trigonal Ni2Au2In3Sn3 [P3m1, no. 156], -0.8% biaxial strain in the (10-10) plane by PBEsol -> volume 20.4 Å³/atom
trigonal Sc2BN3 [P-3m1, no. 164] by r2SCAN -> volume 9.4 Å³/atom
orthorhombic LaCoO3 (lanthanum cobaltite) [Imma, no. 74] by PBE -> volume 11.5 Å³/atom [measured: LaCoO3 (Pm-3m): volume 11.15 Å³/atom (diffraction)]
glaserite-type K3TmV2O8 by PBE+U -> volume 16.9 Å³/atom [measured: volume 16.29 Å³/atom (293 K, diffraction)]
tetragonal ordered Hf0.5Zr0.5O2 [P-4m2, no. 115] by PET-MAD-S 1.6 (machine-learned potential) -> volume 11.2 Å³/atom
rhombohedral K2TaNbO6 [R3m, no. 160], +3% biaxial strain in the (0001) plane by PBE -> volume 13.8 Å³/atom
BiInGa2O6 [R3] by SevenNet-l3i5 (machine-learned potential) -> volume 12.3 Å³/atom
rhombohedral Li4NCl [R-3m, no. 166] by PBEsol -> volume 12.3 Å³/atom
trigonal GaAl2Sb3 [P3m1, no. 156] by r2SCAN -> volume 29.2 Å³/atom
rock-salt gallium arsenide [Fm-3m, no. 225] by PET-OMat-S (machine-learned potential) -> volume 19.6 Å³/atom [measured: GaAs (F-43m): volume 22.59 Å³/atom (diffraction)]
SnPbSeTe [P4/mmm] by LDA -> volume 28.9 Å³/atom
In2GaAlAs4 [Pm] by PBEsol -> volume 25.3 Å³/atom
monoclinic HfZrGe2O8 [P2, no. 3], +0.5% biaxial strain in the (100) plane by r2SCAN -> volume 12.2 Å³/atom
Ag2Cu2Cl3Br [Pmm2] by PBE -> volume 20.3 Å³/atom
trigonal ScGe2GaTe5 [P3m1, no. 156] by rVV10 -> volume 29.5 Å³/atom
cubic BaCaHfZrO6 [F-43m, no. 216] by PBEsol -> volume 14.0 Å³/atom
monoclinic PtMoSe4 [P2/m, no. 10] by rev-vdW-DF2 -> volume 21.2 Å³/atom
rhombohedral CrTiCN [R3m, no. 160] by PBEsol (remark: not the ground state) -> volume 9.0 Å³/atom
tetragonal Pb3Sn2O7 [I4/mmm, no. 139] by PBEsol -> volume 14.4 Å³/atom
tetragonal BaReSbBi [I4/mmm, no. 139] by MACE-MPA-0 (machine-learned potential) -> volume 29.7 Å³/atom
trigonal InGaAlN3 [P3m1, no. 156] by PET-OMAD-S (machine-learned potential) -> volume 12.4 Å³/atom
wurtzite mercury selenide [P6_3mc, no. 186] by PBE+D3(BJ) -> volume 29.9 Å³/atom [measured: HgSe (F-43m): volume 27.98 Å³/atom (diffraction)]
cubic Sr2HfFeO6 [Fm-3m, no. 225] by LDA -> volume 11.6 Å³/atom
tetragonal RuAl2 [I4/mmm, no. 139], +1% uniaxial strain along [100] by PBEsol -> volume 13.8 Å³/atom